formula & symmetry & case & functional & remark & result & experiment \\
\hline
Al$_{10}$WNb & P312 & - & DFT (PBE) & - & density 4.765 g/cm³; mean distance to the nearest neighbour 2.772 Å; lattice constant a 4.951 Å; lattice constant c 8.972 Å; mean distance from the Nb site to its 12 nearest neighbours 2.832 Å & - \\
GaMg$_2$AgSe$_4$ & Pmn2$_1$ & (010) biaxial strain, ε = +2.4% & DFT (PBEsol) & - & volume 25.9 Å³/atom & - \\
rock-salt SnTe & Fm-3m & - & DFT (LDA) & - & longitudinal speed of sound in a polycrystal 3.801 km/s; transverse speed of sound in a polycrystal 2.238 km/s; elastic Debye temperature 235.5 K & longitudinal speed of sound 3250 m/s (ultrasonic pulse echo), transverse speed of sound 1838 m/s, Debye temperature 175 K (cubic NaCl, calorimetric, 3-D Debye fit to heat capacity, 50 K to room temperature) \\
InCr$_3$N & Pm$\bar{3}$m & - & DFT (PBEsol) & - & energy of formation -0.17 eV/atom & - \\
MoRe & R-3m & - & PET-OMAD-S (machine-learned potential) & - & volume 15.0 Å³/atom & - \\
Ga$_2$NP & P3m1 & (0001) biaxial strain, ε = +1.5% & DFT (PBE) & - & strain normal to the (0001) plane -0.642 % & - \\
W$_3$Nb$_3$C$_5$ & Cm & (001) biaxial strain, ε = +0.8% & DFT (r2SCAN) & - & longest distance from Nb to its first shell of neighbours 2.288 Å; strain normal to the (001) plane -0.573 % & - \\
Sn$_5$CdMg$_2$Se$_8$ & Pm & - & DFT (r2SCAN) & doubtful: it includes the strain energy of another functional's geometry & energy of formation -0.65 eV/atom & - \\
TaNi3 & I4/mmm & on the lattice of TaPd3 & revTPSS & - & calculated band gap 0.00 eV & - \\
Sn$_3$GeO$_8$ & R$\bar{3}$ & - & MACE-MPA-0 (machine-learned potential) & - & energy of formation -1.68 eV/atom & - \\
CrPdO$_2$ & C2/m & +3% uniaxial deformation along [010] & DFT (LDA) & - & largest spin moment on one atom 2.489 μB & CrPdO2 (R-3m): ordered moment 2.2 μB (for Cr, at 2 K, by neutron diffraction, on a single crystal) \\
Al6PN5 & P31m & - & DFT (PBEsol) & - & energy of formation -1.21 eV/atom & - \\
Si6C5Ge & P3m1 & - & DFT (PBE) & doubtful & density of states within about 0.4 eV of the Fermi level 0.136 states/eV per atom & - \\
ZrMoN2 & R-3m & - & MACE-MPA-0 (machine-learned potential) & - & shear modulus (Hill average) 69.49 GPa; Young's modulus (Hill average) 189.0 GPa; elastic constant C11 322.7 GPa; elastic constant C12 179.5 GPa; elastic constant C13 188.0 GPa; elastic constant C33 272.6 GPa & - \\
Mn$_6$Lu$_3$Sb$_2$ & Im$\bar{3}$m & - & DFT (PBE) & - & lattice constant a 9.319 Å & - \\
Sn$_3$TiS$_8$ & Pm & (001) biaxial strain, ε = -0.8% & PBE+D3(BJ) & - & lattice constant a 6.250 Å; lattice constant b 3.565 Å; lattice constant c 11.56 Å; density 4.259 g/cm³; mean distance to the nearest neighbour 2.513 Å; shortest distance from Sn to its first shell of neighbours 2.531 Å & - \\
NiCoMn$_2$ & P2/m & - & MEAM (force field) & - & volume 11.6 Å³/atom & - \\
NiHfSi$_4$ & R$\bar{3}$m & - & DFT (PBE) & doubtful: it includes the strain energy of another functional's geometry & energy of formation -0.35 eV/atom & - \\
CoIrTi2CuAl5 & Pm & - & DFT (PBEsol) & - & mean distance from the Ti site to its 8 nearest neighbours 2.743 Å & - \\
Zn$_3$MgO$_4$ & P3m1 & (0001) biaxial strain, ε = +2% & rigid-ion Morse (force field) & - & energy relative to the unstrained cell 4.279 meV/atom; mean in-plane stress, positive in tension 2.647 GPa & - \\
Zn$_3$HgS$_3$Se & P3m1 & +3% uniaxial deformation along [1$\bar{1}$00] & hybrid DFT (HSE06) & - & calculated band gap 1.91 eV & - \\
AlBN$_2$ & P3m1 & ε = +2.4% along [0001], all other strain components zero & DFT (PBEsol) & - & lowest optical phonon at the zone centre (negative if imaginary) 301.6 cm⁻¹; mean electronic relative permittivity 5.030; long-wavelength refractive index (mean over directions) 2.243; birefringence (extraordinary less ordinary index) 0.040 & - \\
TiNbCu4Al2 & P4/mmm & - & DFT (PBE) & - & calculated band gap 0.00 eV & - \\
Pd$_4$GeSi & C2/m & under biaxial strain of -3.6% in the (001) plane, other dimensions fixed & MACE-MPA-0 (machine-learned potential) & doubtful & energy relative to the unstrained cell 42.49 meV/atom; mean in-plane stress, positive in tension -12.88 GPa & - \\
InScN$_2$ & P3m1 & - & MACE-MPA-0 (machine-learned potential) & - & shear modulus (Hill average) 44.86 GPa; Young's modulus (Hill average) 119.2 GPa; elastic constant C11 195.8 GPa; elastic constant C12 105.1 GPa; elastic constant C13 90.03 GPa; elastic constant C33 124.3 GPa & - \\
Hg$_2$CdTe$_3$ & C2 & +1.5% uniaxial deformation along [100] & DFT (PBE) & - & longest distance from Te to its first shell of neighbours 2.964 Å; mean transverse strain -0.702 % & - \\
t-ZrO$_2$ & - & under biaxial strain of +3% in the (110) plane, other dimensions fixed & DFT (PBE) & - & calculated band gap 3.90 eV & unstrained ZrO2 (tetragonal, P42/nmc): band gap 5.8 eV \\
cubic SnK$_2$Br$_6$ & Fm$\bar{3}$m & - & AM05 & doubtful & hole mass (harmonic mean over directions) 1.111 m_e & - \\
Cu3Au-type AuAg$_3$ & - & - & SevenNet-l3i5 (machine-learned potential) & - & energy of formation -0.04 eV/atom & - \\
rocksalt AgCl & Fm$\bar{3}$m & +1.5% uniaxial deformation along [110] & GFN1-xTB (tight binding) & - & volume 21.7 Å³/atom & unstrained AgCl (Fm-3m): volume 21.33 Å³/atom (diffraction) \\
Ge$_2$SSe$_3$ & C2 & (100) biaxial strain, ε = +1% & DFT (PBE) & - & calculated band gap 1.77 eV & - \\
TaRuTe$_4$ & P2/m & - & LAK & - & density of states within about 0.2 eV of the Fermi level 0.404 states/eV per atom & - \\